Calculated properties

| Crystal | Symmetry | System | Functional | Result | experiment |
|---|---|---|---|---|---|
| LaYSiI | P3m1 | face: (0 0 1) | r2SCAN meta-GGA | surface energy weighted by Wulff facet area fractions 0.61 J/m^2; flatness of the equilibrium crystal habit 1.54; degree of elongation of the equilibrium particle shape 1; 5 nm particle formation energy -0.875 eV/atom; relative area of the {0001} form in the equilibrium morphology 19 % | - |
| ScNiAs | F-43m, #216 | - | r2SCAN meta-GGA | E_form of the lowest-energy stoichiometric antisite pair 7.21 eV | - |
| GaSb, doped with 10^20.25 cm⁻³ Zn, grown at 700 °C with anion share 1 | - | - | HSE (33% exact exchange) defect energies in mass action | log10 of the p-type carrier density in 1/cm³ 20.21; solute supersaturation Δμ -0.220 eV | - |
| SrO2 | I4/mmm, #139 | (001) face | r2SCAN+rVV10 | E_surf 0.47 J/m^2 | - |
| Pt5AlP | P4/mmm, #123 | (113) face | r2SCAN meta-GGA | E_surf 1.63 J/m^2 | - |
| TlCuO | I-4m2, #119 | - | r2SCAN+rVV10 | cell volume per atom 18.2 Å³ per atom | - |
| BaLa2Au3Ge3 | P3m1, #156 | - | DFT (PBE) | total magnetic moment per atom 0.00 Bohr magnetons per atom | - |
| UO2(SeO3) | P2_1/m, #11 | - | r2SCAN+rVV10 | cell volume per atom 14.8 Å³ per atom | volume 15.22 Å³/atom (diffraction) |
| W4MoC5 | C2 | - | r2SCAN meta-GGA | total magnetic moment per atom 0.00 Bohr magnetons per atom | - |
| LaPrAl4 | F-43m, #216 | - | r2SCAN meta-GGA | formation energy per atom -0.54 eV/atom | - |
| SrBiO2Cl | Cmcm, #63 | (010) face | r2SCAN+rVV10 | EA (slab functional) 2.32 eV; ionization energy calculated with the slab's functional 6.17 eV | - |
| AcCuTe2 | P2_1/c, #14 | - | r2SCAN meta-GGA | total magnetic moment per atom 0.00 Bohr magnetons per atom | - |